First-principles data

Task: estimate the GGA-PBEsol result for Co<sub>6</sub>HfGe<sub>6</sub> in P6/mmm, No. 191 (uniaxial strain ε = -2.4% along [1-100]).
Answer: density of states within about 0.4 eV of the Fermi energy 0.757 states/eV per atom

When InSb (zincblende, F-43m) is measured, the shear modulus is 24.2 GPa (isotropic polycrystal average) and the Young's modulus is 61.9 GPa (isotropic polycrystal average).
Task: estimate the PET-OMat-S+D3(BJ) (machine-learned potential) result for wurtzite InSb.
Answer: G<sub>VRH</sub> 16.72 GPa, Young's modulus (Voigt–Reuss–Hill average) 43.69 GPa, C11 61.57 GPa, C12 31.84 GPa, C13 17.86 GPa and C33 80.39 GPa

Q: What does LDA (VWN) give for Ag2CuSn in P21/m (-0.5% uniaxial strain along [001])?
A: The density of states within about 0.2 eV of the Fermi energy is 0.251 states/eV per atom.

Measurements on Ca2SiO4 (P21/c) find a volume of 12.32 Å³/atom (diffraction).
Task: estimate the MACE-MPA-0+D3(BJ) (machine-learned potential) result for Ca<sub>2</sub>SiO<sub>4</sub> in P2<sub>1</sub>/c, No. 14.
Answer: atomic volume 13.6 Å³ per atom

Q: What does PET-OMat-S (machine-learned potential) give for HfC in P63mc (remark: without LO-TO splitting)?
A: The highest Γ-point phonon frequency is 633 cm^-1.

Task: estimate the GGA-PBEsol result for In in Fm-3m.
Answer: density of states within about 0.2 eV of the Fermi energy 0.473 states/eV per atom and mean Fermi velocity ⟨v<sub>F</sub>⟩ 14.35 10⁵ m/s

As measured, PbCsCl3 (Pm-3m) has a shear modulus of 5.67 GPa (cubic perovskite, 323 K, Hill average of single-crystal constants, pulse ultrasonic elastic constants).
Q: What does GGA-PBEsol give for cubic PbCsCl<sub>3</sub>?
A: The harmonic mean of the directional hole effective masses is 0.169 m_e, the G<sub>VRH</sub> is 10.17 GPa, the Young's modulus (Voigt–Reuss–Hill average) is 26.91 GPa, the C11 is 59.89 GPa and the C12 is 8.15 GPa.

Experimentally, unstrained AlSb (F-43m) has a volume of 28.86 Å³/atom (diffraction).
Task: estimate the AM05 result for wurtzite AlSb (-0.5% (11-20) biaxial strain).
Answer: atomic volume 29.5 Å³ per atom